Benchmark for LaBSiO5 (P31)

Lattice constant a: calculated: DFT-r2SCAN 6.846 Å; DFT-HSE06 6.834 Å | expt.: 6.815 Å (diffraction); 6.874 Å
Lattice constant c: calculated: DFT-HSE06 6.784 Å; DFT-r2SCAN 6.801 Å | expt.: 6.717 Å; 6.758 Å (diffraction)
Volume: calculated: DFT-r2SCAN 11.54 Å³/atom; r2SCANh 11.48 Å³/atom; DFT-HSE06 11.51 Å³/atom | expt.: 11.33 Å³/atom (diffraction)